GGA-PBEsol predicts that rhombohedral MgCs2S2O6 (space group #166) (remark: without LO-TO splitting) has a highest zone-center phonon of 929 cm⁻¹.
r²SCAN gives rhombohedral AlNi (space group #166) (relaxed from the CuPt structure type) a density of states within about 0.2 eV of the Fermi level of 0.376 states/eV per atom and a mean Fermi velocity of 6.583 10⁵ m/s.
rev-vdW-DF2 gives monoclinic GaInCl2Br2 (space group #12) a shortest distance from In to its first shell of neighbours of 3.207 Å and a longest distance from In to its first shell of neighbours of 3.712 Å.
r²SCAN gives L12 Pt3Zn (space group #221) (remark: doubtful: it includes the strain energy of another functional's geometry) a formation energy of -0.36 eV per atom.
Measurements on unstrained CuAl0.5Ga0.5O2 (alloy, R-3m) find a band gap of 2.84 eV (optical absorption). rSCAN predicts that trigonal AlGaCu2O4 (space group #164) (+3.6% equibiaxial strain in (10-10), other strain components zero) has a theoretical band gap of 1.28 eV.
When TiZrSe4 (P2/m) is measured, the volume is 23.13 Å³/atom (diffraction). LDA gives tetragonal TiZrSe4 (space group #115) a volume of 21.9 Å³ per atom.
GGA-PBE predicts that hexagonal AgK5S3 (space group #189) (under biaxial strain of +1.5% in the (0001) plane) has a strain normal to the (0001) plane of -0.018 %.
r²SCAN predicts that rhombohedral Hf2ZnMgO6 (space group #146) (under biaxial strain of +1% in the (11-20) plane) has a lattice constant a of 5.287 Å, a lattice constant c of 14.37 Å, a density of 7.841 g/cm³, a mean distance to the nearest neighbour of 2.022 Å, a shortest distance from O to its first shell of neighbours of 2.008 Å and a longest distance from O to its first shell of neighbours of 2.417 Å.
WC predicts that tetragonal GaSb (space group #119) has a density of states within about 0.2 eV of the Fermi level of 0.394 states/eV per atom and a mean Fermi velocity of 11.88 10⁵ m/s.
GGA-PBEsol gives Ba3TaTi2O9 (space group Cmmm) (+1% uniaxial strain along [001]) a density of states within about 0.4 eV of the Fermi level of 0.190 states/eV per atom, an energy relative to the unstrained cell of 1.103 meV/atom and a uniaxial stress, positive in tension of 2.733 GPa.
rev-vdW-DF2 predicts that trigonal Zr4SSe6Te (space group #156) has a density of states within about 0.4 eV of the Fermi level of 0.178 states/eV per atom.
r²SCAN predicts that Sc3C2Cl (space group P-3m1) (remark: doubtful) has a hole mass (harmonic mean over directions) of 0.594 m_e.
GGA-PBE predicts that trigonal Zn2HgCdS4 (space group #156) (under biaxial strain of -2% in the (0001) plane) has a strain normal to the (0001) plane of 1.387 %.
GW (G0W0@LDA) predicts that orthorhombic CaBr2 (uniaxial strain ∥ [010]: +1%) has a theoretical smallest direct gap of 6.783 eV.
GGA-PBEsol gives monoclinic Sn2Si4C3Ge3 (space group #8) (+2.4% equibiaxial strain in (010), other strain components zero) a density of states within about 0.4 eV of the Fermi level of 0.201 states/eV per atom, an energy relative to the unstrained cell of 15.37 meV/atom and a mean in-plane stress, positive in tension of 5.673 GPa.
HSE06@PBE gives a sheet of Zn2PBr (+0.75% uniaxial strain along a shortest lattice vector) (remark: doubtful) an ionization energy of 4.83 eV.
GGA-PBEsol gives trigonal Si3As4 (space group #159) a lowest optical phonon at the zone centre (negative if imaginary) of 50.80 cm⁻¹.
GLLB-SC predicts that TaN (space group I41md) (+1% biaxial strain in the (001) plane) has a hole mass (harmonic mean over directions) of 0.225 m_e.
GGA-PBE gives tetragonal Zn6YNaP5 (space group #107) a formation energy of -0.31 eV per atom.
As measured, SeO2 (P42/mbc) has a volume of 14.65 Å³/atom (173 K, diffraction). PET-OMat-S+D3(BJ) (machine-learned potential) gives SeO2 (space group Pmc21) a volume of 14.6 Å³ per atom.
LDA predicts that GeSi2 (space group C2/m) (remark: without LO-TO splitting) has a highest zone-center phonon of 510 cm⁻¹.
LAK predicts that rhombohedral TiHfC2 (space group #166) (under biaxial strain of -0.75% in the (0001) plane) has a density of states within about 0.2 eV of the Fermi level of 0.115 states/eV per atom.
SCAN predicts that hexagonal NbTi9 (space group #187) (remark: doubtful: it includes the strain energy of another functional's geometry) has a formation energy of 0.03 eV per atom.
GGA-PBEsol gives orthorhombic CuAgCd (space group #74) (under biaxial strain of -1% in the (010) plane) a lattice constant a of 4.909 Å, a lattice constant b of 5.599 Å, a lattice constant c of 7.096 Å, a density of 9.665 g/cm³, a mean distance to the nearest neighbour of 2.637 Å and a shortest distance from Cd to its first shell of neighbours of 2.886 Å.